* LiVPt2 (space group No. 123): GGA-PBEsol (remark: doubtful) c 7.011 Å
* C26H12Br4FeO2S12 (space group No. 15), -1% (001) biaxial strain: rVV10 mean atomic volume 14.8 Å3/atom; vs lab value: unstrained C26H12Br4FeO2S12 (C2/c): volume 15.47 Å³/atom (296 K, diffraction)